InBiLa₂O₇ (#91)
functional: HSEsol
mean atomic volume: 14 Å^3/atom

V₃LaCa₄O₁₃ (#147)
functional: r2SCAN+U
mean atomic volume: 14 Å^3/atom

indium titanate (In₂TiO₅) (#63)
functional: DFT-HSE06
mean atomic volume: 13 Å^3/atom

ZnGe2S3 (Imm2)
functional: DFT-r2SCAN
mean atomic volume: 24 Å^3/atom

HgZn2Si3As6 (Fdd2)
functional: DFT-r2SCAN
mean atomic volume: 22 Å^3/atom

AlPdSc (#62)
functional: DFT-r2SCAN
mean atomic volume: 18 Å^3/atom

Rb₃SeS₄ (#116)
functional: r2SCAN+rVV10
mean atomic volume: 35 Å^3/atom

Al₂ZnAs₂Te (#20)
functional: DFT-r2SCAN
mean atomic volume: 25 Å^3/atom

orthorhombic NGO
functional: DFT-r2SCAN
mean atomic volume: 12 Å^3/atom
lab value: volume 11.44 Å³/atom (diffraction)

cobalt diantimonide (CoSb₂) (#18)
functional: DFT-r2SCAN
mean atomic volume: 20 Å^3/atom

Al₂CuNdLa₂O₉ (#165)
functional: DFT-r2SCAN
mean atomic volume: 11 Å^3/atom

Y5Pt3 (I4/mcm)
functional: DFT-r2SCAN
mean atomic volume: 24 Å^3/atom

Hg3AlAsSF4 (P3m1)
functional: r2SCAN+rVV10
mean atomic volume: 19 Å^3/atom

Hg₂Hf₃B₄ (#164)
functional: DFT-r2SCAN
mean atomic volume: 14 Å^3/atom

MnAg3Sn4 (P-3m1)
functional: DFT-r2SCAN
mean atomic volume: 23 Å^3/atom

ScZnKSeS₂ (#36)
functional: DFT-r2SCAN
mean atomic volume: 23 Å^3/atom